crystal, symmetry, case, theory, remark, result, measured
Sb2I2F11, C2, -, r²SCAN+rVV10, -, formation energy per atom -2.1 eV atom⁻¹, -
Ni3Se8, "R-3, #148", -, r2SCAN, -, incompressibility 62 GPa, -
AgCuCdSnSe4, "I-4, #82", -, r²SCAN+rVV10, -, V/N 26 Å3/atom, -
β-Ge3N4, -, -, PBEsol, -, incompressibility 187 GPa, bulk modulus 218 GPa (β)
Y2O2(CN2), P-3m1, -, r2SCAN, -, wavenumber of the strongest IR band 2135 cm⁻¹; integrated molar absorption coefficient of the strongest IR line 3475 km/mol per formula unit; summed intensity of all IR-active modes per unit volume 78.35 km/mol per Å³; relative contribution of the strongest band to the total infrared intensity 46 %; highest Γ-point phonon frequency without LO–TO splitting 2135 cm⁻¹, -
PbS2, "R-3m, #166", -, r²SCAN+rVV10, -, "κ-weighted median phonon MFP (r2SCAN, BTE, 300 K) 21.6 nm; isotropic average of the lattice thermal conductivity tensor at 300 K without isotopic disorder (phonon Boltzmann equation, r2SCAN meta-GGA) 3.79 W m-1 K-1; relative weight of four-phonon processes in the scattering of heat-conducting phonons at 300 K (r2SCAN Boltzmann transport) 6.0 %; relative increase in κ_ph at T = 300 K with all elements monoisotopic (r²SCAN including dispersion forces) 0.2 %", -
Cs2AgInCl6 double perovskite, Fm-3m, (110) surface, r2SCAN, -, surface energy 0.2 J/m2, -
InAsTe3, "R3m, #160", (10-17)-oriented surface, r²SCAN+rVV10, -, surface energy 0.3 J/m2, -
CuAlBr4, "P-42c, #112", -, r²SCAN+rVV10, -, ρ 4.08 g/cm³; formation energy ΔE_cp relative to the most competing phases -13 meV/atom; cohesive energy 3.26 eV atom⁻¹, -
AgInSiTe4, "I-4, #82", temperature: 300, r²SCAN+rVV10, -, "phonon thermal conductivity κ_ph in the direction where it is highest, from the Boltzmann equation with r2SCAN at 300 K 2.24 W m-1 K-1; isotropic average of the lattice thermal conductivity tensor at 300 K without isotopic disorder (phonon Boltzmann equation, r2SCAN meta-GGA) 1.94 W m-1 K-1; relative weight of four-phonon processes in the scattering of heat-conducting phonons at 300 K (r2SCAN Boltzmann transport) 16.6 %; κ-weighted median phonon MFP (r2SCAN, BTE, 300 K) 59.8 nm; r2SCAN phonon thermal conductivity in the a direction at 300 K from Boltzmann transport theory 1.76 W m-1 K-1; κ_L along b at 300 K (r2SCAN, phonon BTE) 1.76 W m-1 K-1", -
2H-GaAs, -, -, HSE06, -, V/N 23 Å3/atom, GaAs (F-43m): volume 22.59 Å³/atom (diffraction)
MgFe2Mo2O8Cl2, "C2/m, #12", -, HSE06, -, computed E_g (direct) 2.55 eV, -
NaMnAsO4, "Pnma, #62", -, r²SCAN+U, -, ρ 4.03 g/cm³; formation energy ΔE_cp relative to the most competing phases -38 meV/atom, -
CaBi2O(BO3)2, "P63/m, #176", -, r²SCAN+rVV10, -, formation energy per atom -2.3 eV atom⁻¹, -
Heusler CeCu2In, -, -, r2SCAN, the magnetic order is undecided, maximum local magnetic moment 0.79 μB; μ_0M 0.13 T; absolute DOS spin polarization at E_F 63 %; energy of the lowest non-ferromagnetic order relative to the ferromagnetic state 0.0 meV per magnetic atom, ordered moment 0.1 μB (for Ce)
DyCu4In, "F-43m, #216", -, r2SCAN, -, V/N 15 Å3/atom, -
Sm2Dy3Ge4, "P21/c, #14", -, r2SCAN, -, ρ_ph(300 K) along the most conductive axis 119.05 μΩ cm, -
NaScTe2, R-3m, -, "a model fitted to full electron-phonon transport (PBEsol, on bands fitted to HSE06's, with spin-orbit coupling)", not converged, "p-type PF_max (averaged over directions, model fitted to full electron-phonon matrix elements) 4.9 μW/(cm K²)", -
SrTa2Ir2, "I4/mmm, #139", (001)-oriented surface, r2SCAN, -, vacuum work function 2.5 eV, -
rock-salt ScS, Fm-3m, -, anisotropic Eliashberg theory in r²SCAN, -, anisotropic Migdal–Eliashberg critical temperature T_c calculated with r²SCAN 9.2 K, "superconducting temperature 4.8 K (by specific heat, on a polycrystal)"
SiAs2Te4, "R-3m, #166", -, vdW-DF3-opt2, -, formation energy per atom 0.0 eV atom⁻¹, -
ScIn2S4, "R-3m, #166", -, anisotropic Eliashberg theory in r²SCAN, -, anisotropic Migdal–Eliashberg critical temperature T_c calculated with r²SCAN 8.5 K, -
Sc8C3N, R-3m, -, r2SCAN, -, "phonon-limited resistivity at 300 K along the most conductive direction (r2SCAN, with any spin-orbit correction) 21.90 μΩ cm", -
Sn5W8O22, "P63/m, #176", -, HSE06, -, computed E_g (direct) 2.40 eV, -